{"formula": "chalcopyrite CuGaS2", "sg": "I-42d", "expt.": "refractive index 2.67 (chalcopyrite), size of the birefringence 0.0057 (ne < no)", "xc": "r2SCAN, of the electrons alone", "refractive index": 2.725, "birefringence": 0.008}
{"formula": "thallium hexafluorosilicate", "sg": "Fm-3m, cubic", "expt.": "refractive index 1.546 (powder, at 589 nm, grain immersion in white light)", "xc": "r2SCAN, of the electrons alone, at long wavelengths", "refractive index": 1.590, "birefringence": 0.000}
{"formula": "Li2HF", "sg": "Pmc2_1, orthorhombic", "xc": "r2SCAN, of the electrons alone, at long wavelengths", "refractive index": 1.510, "birefringence": 0.028}
{"formula": "strontium pyroniobate", "sg": "Ima2, orthorhombic", "expt.": "Sr2Nb2O7 (Cmc21): refractive index 2.16 (at 589 nm, middle principal value)", "xc": "r2SCAN, of the electrons alone, at long wavelengths", "refractive index": 2.143, "birefringence": 0.067}
{"formula": "ordered K0.5Na0.5TaO3", "sg": "R3m, rhombohedral", "xc": "r2SCAN, of the electrons alone, at long wavelengths", "refractive index": 2.174, "birefringence": 0.010}
{"formula": "KCuBeCl4", "sg": "I-4", "xc": "r2SCAN, of the electrons alone, at long wavelengths", "refractive index": 1.659, "birefringence": 0.042}
{"formula": "ordered Sr0.75Ca0.25F2", "sg": "Pm-3m, cubic", "xc": "r2SCAN, of the electrons alone, at long wavelengths", "refractive index": 1.473, "birefringence": 0.000}
{"formula": "titanium dioxide", "sg": "P2/m, monoclinic", "expt.": "TiO2 (phase not stated): refractive index 2.7 (in the visible), size of the birefringence 0.287 (single crystal)", "xc": "r2SCAN, of the electrons alone, at long wavelengths", "refractive index": 2.524, "birefringence": 0.312}
{"formula": "MgTiO(PO4)F", "sg": "P2_12_12_1, orthorhombic", "xc": "r2SCAN, of the electrons alone, at long wavelengths", "refractive index": 1.897, "birefringence": 0.163}
{"formula": "Sm2MoSiO8", "sg": "I-4", "xc": "r2SCAN, of the electrons alone, at long wavelengths", "refractive index": 2.070, "birefringence": 0.077}
{"formula": "olivine-type Mg2SnS4", "xc": "r2SCAN, of the electrons alone, at long wavelengths", "refractive index": 2.257, "birefringence": 0.196}
{"formula": "CsCuZrS3", "sg": "Cmcm, orthorhombic", "xc": "r2SCAN, of the electrons alone, at long wavelengths", "refractive index": 2.623, "birefringence": 0.793}
{"formula": "calcium metatantalate", "sg": "P-31m, trigonal", "xc": "HSE06, of the electrons alone, at long wavelengths", "refractive index": 1.924, "birefringence": 0.295}
{"formula": "monoclinic neodymium dititanate", "sg": "P2_1, monoclinic", "xc": "r2SCAN, of the electrons alone, at long wavelengths", "refractive index": 2.253, "birefringence": 0.103}
{"formula": "TiGeO4", "sg": "P21212", "xc": "r2SCAN, of the electrons alone, at long wavelengths", "refractive index": 2.360, "birefringence": 0.111}
{"formula": "Rb2NiTe2", "sg": "Immm, orthorhombic", "xc": "r2SCAN, of the electrons alone", "refractive index": 2.534, "birefringence": 1.125}
{"formula": "indium titanate", "sg": "Imm2, orthorhombic", "xc": "r2SCAN, of the electrons alone", "refractive index": 2.034, "birefringence": 0.199}
{"formula": "barium pentafluoroaluminate", "sg": "P2_12_12_1, orthorhombic", "xc": "r2SCAN, of the electrons alone, at long wavelengths", "refractive index": 1.487, "birefringence": 0.015}
{"formula": "Ho2MgTiO6", "sg": "P2_1/c, monoclinic", "xc": "PBEsol, of the electrons alone, at long wavelengths", "refractive index": 2.273, "birefringence": 0.076}
{"formula": "LuGaF6", "sg": "P4_2/mcm, tetragonal", "xc": "r2SCAN, of the electrons alone, at long wavelengths", "refractive index": 1.563, "birefringence": 0.019}
{"formula": "Na3Al(PO4)2", "sg": "C2/c", "xc": "r2SCAN, of the electrons alone, at long wavelengths", "refractive index": 1.583, "birefringence": 0.018}
{"formula": "NaLiTa2O4", "sg": "R3m", "xc": "r2SCAN, of the electrons alone, at long wavelengths", "refractive index": 2.660, "birefringence": 1.126}
{"formula": "RbAuTe", "sg": "Pmma, orthorhombic", "xc": "r2SCAN, of the electrons alone", "refractive index": 2.188}
{"formula": "scheelite-type yttrium arsenate", "sg": "I4_1/a, tetragonal", "xc": "r2SCAN, of the electrons alone, at long wavelengths", "refractive index": 1.921, "birefringence": 0.039}